Compound & Space group & System & Functional & Atomic volume [Å³ per atom] & experiment \\
\hline
Ga$_3$AlO$_6$ & No. 146 & - & GFN1-xTB (tight binding) & 10.3 & - \\
L10 PdFe & P4/mmm & - & EAM (force field) & 13.4 & - \\
magnesium silicon nitride (MgSiN$_2$) & No. 156 & - & PBE & 11.1 & - \\
Mg$_3$Be$_3$Zn$_2$S$_8$ & No. 12 & under 2 GPa & PBE & 16.7 & - \\
InGaSb$_2$ & No. 8 & - & PET-MAD-S 1.6 (machine-learned potential) & 25.7 & - \\
AuAg$_2$Sb$_2$ & No. 41 & - & PBEsol & 22.0 & - \\
δ′-dititanium nitride & - & +3% (001) biaxial strain & GFN1-xTB (tight binding) & 12.4 & unstrained Ti2N (I41/amd): volume = 12.58 Å³/atom (diffraction) \\
LaYAl2O6 & P4/mmm & - & SevenNet-0 (machine-learned potential) & 10.7 & - \\
CoAl$_3$ & No. 136 & - & PBE & 15.4 & - \\
VW$_3$ & No. 65 & - & PET-MAD-S 1.6 (machine-learned potential) & 15.4 & - \\
YSc2As3 & P4/mmm & - & BLYP & 23.1 & - \\
ferroelectric orthorhombic zirconium(IV) oxide & - & - & SevenNet-0 (machine-learned potential) & 11.8 & volume = 11.28 Å³/atom (diffraction) \\
β-cobalt monoaluminide & - & +1% (001) biaxial strain & EAM (force field) & 13.1 & - \\
L10 PtHg & - & - & r2SCAN & 17.8 & volume = 16.88 Å³/atom (diffraction) \\
Pb2SnTiSe6 & Pmm2 & - & PBE & 30.6 & - \\
BaSrHf2O6 & Fm-3m & -0.8% (110) biaxial strain & MACE-MPA-0 (machine-learned potential) & 14.4 & - \\
GaVS$_4$ & No. 65 & - & PBEsol & 18.3 & - \\
TiZrN2 & P-6m2 & - & LDA & 10.3 & - \\
LaPt$_2$GeSi & No. 25 & - & PET-OMat-S (machine-learned potential) & 19.1 & - \\
wurtzite AgBr & P63mc & - & PBE & 32.3 & AgBr (Fm-3m): volume = 24.07 Å³/atom (diffraction) \\
CoSe & P63/mmc & at 4 GPa & vdW-DF-C09 & 14.2 & CoSe (P63/mmc) at ambient pressure: volume = 15.12 Å³/atom (diffraction) \\
BePdF$_6$ & No. 148 & -1.2% (0001) biaxial strain & PBE & 10.5 & - \\
aluminium nitride (AlN) & No. 216 & - & PET-MAD-S 1.6+D3(BJ) (machine-learned potential) & 10.3 & AlN (P63mc): volume = 10.43 Å³/atom (diffraction) \\
niobium monophosphide (NbP) & No. 187 & -0.75% (10$\bar{1}$0) biaxial strain & PBEsol & 15.4 & - \\
cubic Laves phase SrIr$_2$ & - & - & PET-OMat-S (machine-learned potential) & 19.4 & - \\
rock-salt lanthanum monosulphide & No. 225 & - & r2SCAN & 25.5 & volume = 24.24 Å³/atom (diffraction) \\
Sr$_3$ZrHfTiO$_9$ & No. 38 & -1.5% (100) biaxial strain & r2SCAN & 13.1 & - \\
BePbSSe & P3m1 & - & rev-vdW-DF2 & 24.3 & - \\
Sc$_2$Pt$_8$InSb & No. 160 & under 3 GPa & PBEsol & 17.2 & - \\
MgPb$_2$S$_2$Se & No. 44 & -3% (001) biaxial strain & PBEsol & 23.2 & - \\
GeSi$_2$N$_4$ & No. 11 & -1.6% [010] uniaxial strain & GFN1-xTB (tight binding) & 11.7 & - \\
In3GaN4 & P63mc & - & GFN1-xTB (tight binding) & 16.1 & - \\